When monoclinic WO3 in P2_1/c (biaxially strained by +3% in the (001) plane) is calculated with mBJ (remark: doubtful), the CBM effective mass is 0.48 m_e. Experimentally, unstrained WO3 (P21/c) has an electron mass of 0.9 m_e (298 K, approximate value).
We ran HSE03 on GaGeSbTe4 in I-4m2 and found that its calculated energy band gap is 0.00 eV.
When tetragonal Al1 As2 Ga2 Sb1 in I-4m2 is calculated with DFT-PBEsol, the lowest optical phonon frequency at Γ (imaginary shown as negative) is 56.68 cm⁻¹.
We ran DFT-PBE on Li2TaNbO6 in R3 (+0.75% biaxial strain in the (0001) plane) and found that its a is 5.226 angstrom, its unit cell dimension c is 13.90 angstrom, its density is 5.816 g/cm3, its nearest-neighbor distance averaged over all atoms is 1.947 angstrom, its minimum distance from Nb to its nearest neighbors is 1.904 angstrom and its distance from niobium to the furthest atom in its first coordination sphere is 2.125 angstrom.
When trigonal Al1 As2 B2 P1 in P3m1 is calculated with MACE-MPA-0 (machine-learned potential), the isotropic shear modulus μ (Hill approximation) is 45.40 GPa, the E_Hill is 116.1 GPa, the single-crystal elastic constant C11 is 148.6 GPa, the single-crystal elastic constant C12 is 50.05 GPa, the single-crystal elastic constant C13 is 49.98 GPa and the single-crystal elastic constant C33 is 194.0 GPa.
When tetragonal O6 Pb2 Ti1 Zr1 in P4mm (-1% uniaxial strain parallel to [001]) is calculated with DFT-PBE, the cell volume per atom is 14.2 Å^3/atom.
When a two-dimensional crystal of Sb2 Sn1 Te4 (both in-plane lattice constants changed by -1.5%) is calculated with DFT-PBE, the calculated lowest direct bandgap is 0.846 eV.
We ran PET-MAD-S 1.6 (machine-learned potential) on Hf2SiN4 in Fd-3m (+3% biaxial strain in the (111) plane) and found that its elastic strain energy is 34.45 meV/atom and its mean biaxial stress (tension positive) is 15.50 GPa.
We ran PET-MAD-S 1.6 (machine-learned potential) on monoclinic Al1 As6 Ga3 In2 in Cm and found that its cell volume per atom is 24.7 Å^3/atom.
When orthorhombic Ag6 Al1 Bi1 in Pmm2 is calculated with DFT-PBE, the cell volume per atom is 19.3 Å^3/atom.
When L12 TiPd3 is calculated with DFT-PBE (remark: doubtful), the density of states within about 0.2 eV of the Fermi energy is 0.369 states/eV per atom.
When rutile MgF2 is calculated with DFT-PBEsol, the isotropic shear modulus μ (Hill approximation) is 51.57 GPa, the E_Hill is 132.3 GPa, the single-crystal elastic constant C11 is 136.2 GPa, the single-crystal elastic constant C12 is 92.49 GPa and the single-crystal elastic constant C13 is 64.43 GPa. In the lab, it shows a shear modulus of 53.9 GPa, a Young's modulus of 142 GPa (polycrystal, 293 K, hot pressed), a C11 of 140.8 GPa (single crystal, 300 K), a C12 of 90 GPa (298 K, ultrasonic pulse superposition) and a C13 of 64.17 GPa (single crystal, 300 K).
When CaCoSi2O6 in C2/c (spins ferromagnetic) is calculated with DFT-PBEsol, the total magnetic moment per atom is 0.30 μB/atom.
We ran PET-OMat-S (machine-learned potential) on SnSi3C4 in P-43m (at 4 GPa) and found that its cell volume per atom is 11.5 Å^3/atom.
When Ti3VO8 in Cmmm is calculated with DFT-PBEsol (remark: doubtful), the density of states within about 0.4 eV of the Fermi energy is 0.289 states/eV per atom and the spin polarization around the Fermi energy is 83.76 %.
We ran PET-OMat-S (machine-learned potential) on trigonal Al3 As2 P1 in P3m1 and found that its single-crystal elastic constant C44 is 37.06 GPa.